Calculated properties

[PBEsol] MnCo3 (Pm-3m, no. 221): magnetic moment per atom = 0.34 Bohr magnetons per atom [experiment: Co0.75Mn0.25 (alloy, Fm-3m): saturation moment per atom = 0.5 μB (magnetisation)]
[rVV10] ReNb2S2Se4 (P3m1, no. 156): magnetic moment per atom = 0.08 Bohr magnetons per atom
[HISS] Ba2SrRuO6 (R-3, no. 148) (remark: not the ground state): magnetic moment per atom = 0.20 Bohr magnetons per atom
[HSE06+D3(BJ)] V3MoS5Se3 (P3m1), on the lattice of W3MoS5Se3: magnetic moment per atom = 0.25 Bohr magnetons per atom
[HSE06] ScCuCoGa (F-43m), on the lattice of ScIrCoGa: magnetic moment per atom = 0.45 Bohr magnetons per atom
[HLE17] CsRb2MnO4 (I-4, no. 82): magnetic moment per atom = 0.25 Bohr magnetons per atom
[PBEsol+SOC] Fe2Pd (Fd-3m): magnetic moment per atom = 1.62 Bohr magnetons per atom
[r2SCAN] Na2CoSnI6 (R3, no. 146): magnetic moment per atom = 0.30 Bohr magnetons per atom
[PBEsol] CoTe (P6_3/mmc, no. 194), on the lattice of CrTe: magnetic moment per atom = 0.43 Bohr magnetons per atom
[r2SCAN] Sc3CoCu2 (P2/m, no. 10): magnetic moment per atom = 0.03 Bohr magnetons per atom
[HSE06] FeRhCoSi (F-43m), +2% uniaxial strain along [001], other dimensions held: magnetic moment per atom = 1.50 Bohr magnetons per atom
[r2SCAN] YVCu2Te4 (P2/m, no. 10): magnetic moment per atom = 0.28 Bohr magnetons per atom
[TM] Ba2MnTeO6 (Fm-3m, no. 225) (remark: not the ground state): magnetic moment per atom = 0.50 Bohr magnetons per atom
[PBEsol] MnCo4Tl2In (Pmmm, no. 47): magnetic moment per atom = 0.74 Bohr magnetons per atom
[r2SCAN+rVV10] Nb5Fe (P4/mmm, no. 123), -0.8% biaxial strain in the (001) plane: magnetic moment per atom = 0.09 Bohr magnetons per atom
[PBEsol] Ni4Au (R-3m, no. 166), at 6 GPa: magnetic moment per atom = 0.47 Bohr magnetons per atom